Calculated properties

## lanthanum gadolinium oxide La2GdO3 (P-3m1, no. 164)
DFT-HSE06 results
calculated density: 8.32 g/cm³
ΔE vs. competing phases: 116 meV atom⁻¹

## Ta-Mn compound TaMn3 (P3m1, no. 156), (0001) surface plane
RPBE results
O adsorption energy (RPBE): -1.64 eV
N adsorption energy (RPBE): -1.46 eV
ΔE_N* − ΔE_O* (RPBE): 0.177 eV

## ordered ZnTe0.5S0.5 (Cm, no. 8)
r2SCAN+rVV10 results
V/N: 23 Å3/atom

## YSF (Cmcm)
DFT-r2SCAN results
calculated density: 3.76 g/cm³
ΔE vs. competing phases: 30 meV atom⁻¹
E_coh per atom: 5.97 eV/atom
measured: YSF (hexagonal β, P63/mmc): density 3.93 g/cm³ (293 K, directly measured, not X-ray, direct density measurement)

## TiTa2Mo (Immm), (001) surface
DFT-r2SCAN results
E_surf: 2.6 J/m²

## Sr-Cu-Al compound Sr2CuAl7 (P-4m2, no. 115), S at an interstitial site (S_i)
DFT-r2SCAN results
S binding energy (one added atom): 1.19 eV
excess volume of the cell with one added S atom over the pristine cell: 29.5 Å^3
change in total magnetization of the cell upon insertion of one S atom: 0.00 μ_B

## magnesium gallium vanadium oxide MgGaVO4 (P4122, no. 91), (110) surface plane
r2SCAN+U results
E_vac − E_VBM: 5.0 eV

## lead erbium copper selenide PbErCuSe3 (Pnma, no. 62)
DFT-HSE06 results
remark: 4f levels left out
calculated min. direct gap: 2.16 eV

## La-Ga-Bi compound LaGaBi2 (P6/mmm, no. 191), (30-31) surface plane
DFT-r2SCAN results
remark: on (30−31), C next to Bi and La, O to La
kinetic barrier to dissociation of surface-bound CO2 with the r2SCAN meta-GGA: 1.03 eV
E_FS(CO2 dissociation, adjacent fragments, r²SCAN): -1.00 eV
E_TS for CO2 dissociation in r2SCAN: -0.49 eV

## Nb-Cu compound NbCu (Cmcm, no. 63)
r2SCAN+rVV10 results
V/N: 15 Å3/atom

## weberite-type La3TaO7 (Cmcm, no. 63), Sc dopant on a Ta site (Sc_Ta)
the study of a defect (r2SCAN, against HSE06's band edges) results
defect formation energy (DFE) with E_F at the center of the band gap, under defect-favoring growth conditions: -0.72 eV

## hafnium nitride Hf5N2 (C2/c, no. 15)
r2SCAN+rVV10 results
enthalpy of formation: -1.2 eV/atom

## Pd-Cu compound Pd2Cu5 (Cmmm, no. 65)
r2SCAN+rVV10 results
surface energy γ of the lowest-energy face in its most stable termination: 1.84 J/m²
work function ϕ of the energetically favoured termination of the easiest-to-form crystal face: 4.94 eV

## Sm-Fe-Co compound SmFeCo (Imma, no. 74)
DFT-r2SCAN results
remark: 44% if the elements aren't told apart
area fraction of the dominant facet family in the Wulff shape: 29 %

## ordered W0.5Mo0.5O3 (Amm2, no. 38)
DFT-r2SCAN results
calculated density: 5.52 g/cm³
ΔE vs. competing phases: 7 meV atom⁻¹

## magnesium zinc tin arsenide MgZnSn2As4 (I-4, no. 82), Ga dopant on a Sn site (Ga_Sn)
a hydrogen-like model (on r2SCAN+rVV10's band mass) results
remark: a hydrogen-like estimate
acceptor level position above E_v: 0.02 eV
energy separation between the deepest defect level and the nearest band edge: 0.02 eV

## antiperovskite Sr3SnO (Pm-3m, no. 221)
r2SCAN+rVV10 results
shear modulus μ: 42 GPa
modulus of elasticity: 98 GPa

## Pd-Ag-Al compound Pd2AgAl (P4/mmm, no. 123)
DFT-r2SCAN results
enthalpy of formation: -0.6 eV/atom

## BaBiO2Cl (Cmcm, no. 63)
r2SCAN+rVV10 results
calculated min. direct gap: 3.71 eV
measured: band gap 3.71 eV (powder, UV-vis diffuse reflectance)

## Nb3S2 (I4/mmm)
rev-vdW-DF2 results
interlayer slip barrier per unit area: 10.95 meV/Å²
energy barrier for interlayer sliding at the more resistant gap if two exist: 10.95 meV/Å²

## (100) ordered Ga0.75Al0.25P surface (P-43m, no. 215)
r2SCAN+rVV10 results
E_surf: 1.4 J/m²

## protoenstatite (MgSiO3)
an optimally tuned hybrid results
calculated band gap E_g: 8.7 eV
measured: MgSiO3 (enstatite, Pbca): band gap 8.8 eV (300 K, normal-incidence specular reflectance)

## scandium iron silicide ScFe3Si2 (P6/mmm, no. 191)
DFT-r2SCAN results
shear modulus μ: 105 GPa
modulus of elasticity: 257 GPa

## ordered FeGa0.2Al0.8 (Pmmm, no. 47)
DFT-r2SCAN results
calculated density: 6.03 g/cm³
ΔE vs. competing phases: 38 meV atom⁻¹
E_coh per atom: 4.24 eV/atom
density of states at the Fermi level: 0.21 per eV per atom

## AlSb15Br48 (Cm, no. 8)
HSE06+D3 results
calculated band gap with SOC: 3.15 eV
calculated density: 4.59 g/cm³
ΔE vs. competing phases: 16 meV atom⁻¹

## AgCuCdSiSe4 (I-4, no. 82)
r2SCAN+rVV10 results
V/N: 24 Å3/atom

## LiGe2Te3 (Pnma, no. 62)
r2SCAN+rVV10 results
enthalpy of formation: -0.3 eV/atom

## CuAu-ordered InAlAs2 (P-4m2), (112) surface
DFT-r2SCAN results
adsorption energy of intact NH3 (r²SCAN): -1.53 eV

## ordered In0.75Al0.25N (Cm, no. 8), neutral N vacancy (V_N), nitrogen-rich environment
DFT-r2SCAN results
defect formation enthalpy ΔH_f: 0.6 eV

## spinel ZnSc2O4
DFT-HSE06 results
calculated min. direct gap: 4.89 eV
calculated density: 4.37 g/cm³
ΔE vs. competing phases: 35 meV atom⁻¹

## BaZnOS (P63mc, no. 186)
DFT-r2SCAN results
calculated density: 4.85 g/cm³
ΔE vs. competing phases: 66 meV atom⁻¹
E_coh per atom: 4.31 eV/atom

## Ag2CdSnTe4 (I-42m)
DFT-HSE06 results
calculated min. direct gap: 0.59 eV
calculated band gap with SOC: 0.34 eV